DFT results

With GGA-PBE, we obtain for zinc-blende cadmium(II) telluride (F$\bar{4}$3m) (remark: without LO-TO splitting) an ω$_{max}$(Γ) of 130 cm⁻¹. In the lab, it shows a highest zone-centre phonon of 141 cm⁻¹ (Raman scattering).

Calculations on zircon-type scandium orthophosphate (I4$_{1}$/amd) with BLYP (remark: without LO-TO splitting) yield an ω$_{max}$(Γ) of 1008 cm⁻¹.

Calculations on chalcopyrite copper gallium disulfide with PET-MAD, harmonic, on a structure that the potential relaxed and DFT didn't (remark: without LO-TO splitting) yield an ω$_{max}$(Γ) of 347 cm⁻¹. Experiment gives it a highest zone-centre phonon of 372 cm⁻¹ (chalcopyrite, Raman spectroscopy).

Calculations on 1T-zirconium(IV) sulfide with optB86b-vdW (remark: without LO-TO splitting) yield an ω$_{max}$(Γ) of 321 cm⁻¹. Measurements on it find a highest zone-centre phonon of 332.7 cm⁻¹ (1T trigonal (phase I), powder, Raman scattering).

With PBE0, we obtain for wurtzite GaN (P63mc) (remark: without LO-TO splitting) an ω$_{max}$(Γ) of 710 cm⁻¹. Measurements on it find a highest zone-centre phonon of 692 cm⁻¹ (300 K, inelastic x-ray scattering).

Calculations on rock-salt lithium bromide (Fm$\bar{3}$m) with GGA-PBE (remark: without LO-TO splitting) yield an ω$_{max}$(Γ) of 141 cm⁻¹. As measured, LiBr (Fm-3m) has a highest zone-centre phonon of 170 cm⁻¹ (film, far-infrared transmission).

Calculations on antimony selenide iodide (Pnma) with BLYP (remark: it relaxed far from the starting structure; without LO-TO splitting) yield an ω$_{max}$(Γ) of 213 cm⁻¹. In experiments on SbSeI (Pnma), the highest zone-centre phonon is 207 cm⁻¹ (film, Raman).

Calculations on Mg$_{3}$Al$_{2}$Si$_{3}$O$_{12}$ (Ia$\bar{3}$d) with LAK (remark: without LO-TO splitting) yield an ω$_{max}$(Γ) of 1071 cm⁻¹.

With optB88-vdW, we obtain for HoPO4 (I41/amd) (remark: without LO-TO splitting) an ω$_{max}$(Γ) of 1021 cm⁻¹. Experiment gives HoPO4 (I41/amd) a highest zone-centre phonon of 1057 cm⁻¹ (Raman).

With r²SCAN, we obtain for scheelite-type barium molybdate(VI) (I4$_{1}$/a) (remark: without LO-TO splitting) an ω$_{max}$(Γ) of 907 cm⁻¹. In the lab, it shows a highest zone-centre phonon of 892 cm⁻¹ (spontaneous Raman).

Calculations on lithium trivanadate (P2$_{1}$/m) with DFT-LDA (remark: without LO-TO splitting) yield an ω$_{max}$(Γ) of 1051 cm⁻¹.

Calculations on roquesite (copper indium disulfide) with r2SCAN+rVV10 (remark: without LO-TO splitting) yield an ω$_{max}$(Γ) of 326 cm⁻¹. Measurements on CuInS2 (I-42d) find a highest zone-centre phonon of 328 cm⁻¹ (infrared spectroscopy).

Calculations on rock-salt tin monotelluride with revPBE (remark: negative for an imaginary frequency, so the structure is unstable in this method; without LO-TO splitting) yield an ω$_{max}$(Γ) of -55 cm⁻¹. Experimentally, it has a zone-centre TO phonon of 3.2 meV (rock salt, 4 K).

With PBE+D3, we obtain for rock-salt lead sulphide (remark: without LO-TO splitting) an ω$_{max}$(Γ) of 73 cm⁻¹. In the lab, it shows a highest zone-centre phonon of 65 cm⁻¹ (at 300 K).

Calculations on 3C-SiC (F-43m) with r2SCAN+D4 (remark: without LO-TO splitting) yield an ω$_{max}$(Γ) of 805 cm⁻¹. Measurements on it find a highest zone-centre phonon of 797.5 cm⁻¹ (3C (zinc blende), 292 K, FTIR reflectance).

Calculations on calcite-type ferric borate (R$\bar{3}$c) with BEEF-vdW (remark: without LO-TO splitting) yield an ω$_{max}$(Γ) of 1141 cm⁻¹.